DFT results

Within SevenNet-0 (machine-learned potential), Ni₂Cu₂Ge (space group P-3m1) is found to have a softest optical mode frequency at q = 0 (negative if unstable) of 84.72 cm⁻¹. Within PET-OMat-S (machine-learned potential), W₃N (space group P6₃22) is found to have a V/N of 13.5 Å³ per atom. Within DFT-PBEsol, ZnSe (space group R3m) (-2% biaxial strain in the (0001) plane) is found to have a V/N of 21.7 Å³ per atom. Measurements on unstrained ZnSe (F-43m) find a volume of 22.55 Å³/atom (diffraction). CeCuGe (space group P6₃/mmc) (under biaxial strain of -1.6% in the (0001) plane) was studied in AM05+SOC, where its magnetization M equals 0.29 μB per atom. Measurements on unstrained CeCuGe (P63/mmc) find a saturation moment per atom of 0.4 μB (powder, 4.2 K, magnetization to 35 T extrapolated to zero field). Ge₂N₂O (space group Cmc2₁) (under biaxial strain of +1.6% in the (001) plane) was studied in HSE06+BSE, where its index of refraction at 589 nm (excitons included) equals 2.029. Experiment gives Ge2N2O (phase not stated) a refractive index of 1.8 (film, GeO2 layer nitrided by long ammonia anneal). SrYB2O6 (space group R-3) was studied in DFT-PBEsol, where its Hill-averaged shear modulus GH equals 32.49 GPa, its Young's modulus E in the Hill approximation equals 86.96 GPa, its C11 equals 164.5 GPa, its C12 equals 73.99 GPa, its C13 equals 69.78 GPa and its C33 equals 91.55 GPa. Within DFT-PBEsol, NaCl-type ZnTe is found to have a D(E) averaged from about 0.2 eV below to about 0.2 eV above EF of 0.503 states/eV per atom and a mean magnitude of the group velocity on the Fermi surface of 6.767 10⁵ m/s. Within hybrid DFT (HSE06), AgAuSn₈ (space group C222) is found to have a V/N of 25.5 Å³ per atom. Zr₂TaIr (space group Cmmm) was studied in DFT-PBEsol, where its D(E) averaged from about 0.4 eV below to about 0.4 eV above EF equals 0.906 states/eV per atom and its maximum zone-centre phonon frequency ω_max of the modelled cell equals 218.1 cm⁻¹. GeTe (space group Cmcm) was studied in DFT-PBEsol, where its V/N equals 25.8 Å³ per atom. In experiments on GeTe (Fm-3m), the volume is 27.27 Å³/atom (diffraction). Within r2SCAN+D4, C2BiO3 (space group C2/m) (-0.8% biaxial strain in the (100) plane) is found to have a theoretical Eg^dir of 2.767 eV. TiAuIn (space group F-43m) was studied in mBJ, where its CBM effective mass equals 0.67 m0. Within AM05, ordered Cd₀.₂₅Hg₀.₂₅Zn₀.₅Te (space group P3m1) (remark: doubtful: the gap is so narrow that the bands may be inverted) is found to have a mh* (harmonic average over directions) of 0.081 m0. Within DFT-PBEsol, SrAu₅ (space group F-43m) is found to have a Hill-averaged shear modulus GH of 32.77 GPa, a Young's modulus E in the Hill approximation of 89.77 GPa, a C11 of 149.0 GPa, a C12 of 97.96 GPa, a C44 of 38.74 GPa and a ħω_p (directional average) of 4.246 eV. NaCuC₂ (space group P4/mmm) (under biaxial strain of -1% in the (110) plane) was studied in hybrid DFT (HSE06), where its theoretical Eg^dir equals 2.095 eV. Within hybrid DFT (HSE06), tetragonal WO3 (space group P4/ncc) is found to have a theoretical Eg^dir of 2.026 eV. In experiments on WO3 (P21/c), the smallest direct gap is 3.5 eV (direct optical gap, photoelectrochemical).